Formula, Space group, Case, Functional, Result, lab value
tetragonal Lu2Pd3ZnSi4, P-4m2, -, r2SCAN meta-GGA, bulk modulus B 137 GPa, -
triclinic Ni4Ge, P-1, -, HSE06 hybrid DFT, calculated E_gap 0.00 eV, -
TiReSe2Te2, C2/m, -, rev-vdW-DF2, average volume per atom 23.2 Å³ per atom, -
tetragonal Co5Ir, P4/mmm, -0.5% biaxial strain in the (001) plane, PBEsol+DMFT, calculated E_gap 0.00 eV, -
orthorhombic UAs2 (uranium diarsenide), Pnma, "+3.6% biaxial strain in the (100) plane, other dimensions held", DFT (PBEsol), average nearest-neighbor distance 2.824 Å; shortest As–X distance (X in the first shell) 2.639 Å; maximum first-shell bond length around arsenic 3.168 Å, -
MnRhAsO, Pmmn, spins 90° spiral, DFT (PBEsol), calculated E_gap 0.00 eV, -
monoclinic NO2 (nitrogen dioxide), P21/c, -, rMGGAC, calculated E_gap 3.03 eV, -
wurtzite CdS, P63mc, +1% uniaxial strain along [1-100], HSE06 hybrid DFT, lattice parameter along the a axis 4.199 Å; c lattice constant 6.763 Å; ρ_calc 4.679 g/cm³; average nearest-neighbor distance 2.552 Å; shortest S–X distance (X in the first shell) 2.552 Å; maximum first-shell bond length around sulfur 2.557 Å, "unstrained CdS (P63mc): a = 4.135, c = 6.712 Å (298 K, powder X-ray diffraction); unstrained CdS (hexagonal, P63mc): density = 4.82 g/cm³ (298 K)"
monoclinic NiPd2Sn4, Cm, -3% biaxial strain in the (010) plane, r2SCAN meta-GGA, average volume per atom 19.2 Å³ per atom, -
tetragonal CaAgTeF, P4/nmm, -, PET-MAD-S 1.6 (machine-learned potential), bulk modulus B 58 GPa, -
tetragonal HfTaMo2Ge2, P4mm, -, MS-B86bl, density of states N(E) averaged over approximately EF ± 0.2 eV 0.693 states/eV per atom, -
cubic K3SeF, Pm-3m, -, PET-OMat-S (machine-learned potential), "speed of sound (longitudinal, polycrystalline) 3.979 km s⁻¹; S-wave velocity of the polycrystalline material 2.347 km s⁻¹; ΘD (elastic) 255.9 K", -